* L12 ScAl3, -1.5% biaxial strain in the (110) plane: r²SCAN average volume per atom 16.7 Å³ per atom
* HfZr2TiN4 [P4/mmm]: r²SCAN average volume per atom 11.4 Å³ per atom
* beta-Mg2Si, -1% biaxial strain in the (110) plane: GGA-PBEsol average volume per atom 20.8 Å³ per atom; vs experimental value: unstrained Mg2Si (Fm-3m): volume = 21.22 Å³/atom (diffraction)
* brucite MgH2O2, +1% uniaxial strain along [11-20]: PET-OMat-S+D3(BJ) (machine-learned potential) average volume per atom 8.0 Å³ per atom; vs experimental value: unstrained MgH2O2 (P-3m1): volume = 8.20 Å³/atom (diffraction)